Computed values

ZrSnSe4, sheet, +2.4% uniaxial strain in its plane, at right angles to a shortest lattice vector by PBE => work function 5.9 eV
NbMoS4 in P-6m2, no. 187 by LDA (remark: without LO-TO splitting) => highest zone-center phonon frequency 450 cm-1
dhcp Al, +3% biaxial strain in the (0001) plane by CHGNet 0.3.0 (machine-learned potential) (remark: without LO-TO splitting) => highest zone-center phonon frequency 187 cm-1
W2MoC3 in P-6m2, no. 187, -1% uniaxial strain along [11-20] by PBE => density of states within about 0.2 eV of the Fermi level 0.172 states/eV per atom, energy relative to the unstrained cell 2.151 meV/atom, uniaxial stress, positive in tension -6.217 GPa
cubic BaZrO3 in Pm-3m, no. 221, started as P4mm by PBEsol (remark: without LO-TO splitting) => highest zone-center phonon frequency 502 cm-1; vs expt.: highest zone-centre phonon 516 cm⁻¹ (cubic perovskite, single crystal, infrared reflectivity with Kramers-Kronig analysis)
Cd2MnZnTe4 in Cm, no. 8 by PBEsol+U => net magnetic moment 0.6 μB/atom
ScNbO4 in P-4m2, no. 115, at 6 GPa by PBE => volume 10 Å³/atom
Au3Ag4In5 in Cm, no. 8, -2.25% biaxial strain in the (010) plane by optB88-vdW (remark: doubtful) => energy relative to the unstrained cell 7.738 meV/atom
TaTi3Si4 in Pmmm, no. 47, -0.8% uniaxial strain along [100] by PBEsol => longest distance from Ti to its first shell of neighbours 2.899 Å, mean transverse strain 0.266 %
ordered W0.25Mo0.75S0.25Se1.75, 2D form, -2% biaxial strain in its plane by LAK (remark: doubtful) => ionization energy 5.5 eV
SrBeS4 in P21/c by PBEsol => calculated smallest direct gap 1.059 eV
VMoN2 in P-3m1, no. 164, +3% biaxial strain in the (0001) plane by LDA => density of states within about 0.2 eV of the Fermi level 0.497 states/eV per atom, mean Fermi velocity 4.566 10⁵ m/s
In2GaAs3 in P3m1, no. 156 by PBE => volume 28 Å³/atom
CdAuAlO4 in R3m, no. 160 by PBEsol => density of states within about 0.2 eV of the Fermi level 0.274 states/eV per atom
Ge2CO6 in C2, no. 5 by LDA => hole mass (harmonic mean over directions) 3.901 m_e
ordered GaAs0.6Sb0.4 in R3m, no. 160, +0.5% biaxial strain in the (0001) plane by SevenNet-0 (machine-learned potential) => energy relative to the unstrained cell 0.343 meV/atom, mean in-plane stress, positive in tension 0.409 GPa
AgCrP2Se6, 2D form by LDA => electron affinity 4.6 eV
GePS3 in Pc, no. 7 by r²SCAN => calculated smallest direct gap 2.434 eV
HfSnSe4, 2D form by PBEsol (remark: without LO-TO splitting) => highest zone-center phonon frequency 232 cm-1
ordered Si0.5Ge0.5 in Pmma, no. 51, -2% biaxial strain in the (100) plane by PBEsol => longest distance from Ge to its first shell of neighbours 2.421 Å, strain normal to the (100) plane 1.082 %
AlScInN3 in C2/m, C2 order with 57% unlike pairs by mBJ (remark: doubtful) => mean electron effective mass 0.35 m_e
CdBi2SnS6, 2D form by HSE06 (remark: doubtful) => electron affinity 5.2 eV
Pb2BiTaO6 in Amm2, +2.4% biaxial strain in the (001) plane, other dimensions held by PBE (remark: doubtful) => hole mass (harmonic mean over directions) 0.667 m_e
SnPbSeTe in P4/mmm, no. 123 by PBEsol => calculated band gap 0.0 eV